| crystal | symmetry | functional | energy of formation [eV/atom] | lab value |
|---|---|---|---|---|
| Li₂Pd₃B | P4₃32 | vdW-DF2 | -0.46 | - |
| B2 YRh | Pm3̄m | rVV10 | -0.86 | formation enthalpy = -152.2 kJ/mol (powder, direct synthesis calorimetry at 1473 K) |
| γ-CuCl | - | PBE+D3 | -0.39 | formation enthalpy = -137.2 kJ/mol, or -0.711 eV/atom |
| monoclinic EuPO₄ | - | DFT-PBE | -2.69 | formation enthalpy = -1870 kJ/mol (powder, 298 K, oxide melt solution calorimetry) |
| Ca₂CuO₃ | Immm | r²SCAN+D4 | -2.44 | - |
| cubic La₂O₃ | - | vdW-DF-cx | -3.52 | La2O3 (A-type hexagonal, P-3m1): formation enthalpy = -1793.7 kJ/mol |
| Ce6Si4S17 | P-1 | r²SCAN+D3 | -1.73 | - |
| Ti₂AlC MAX phase | - | r²SCAN+D4 | -0.80 | - |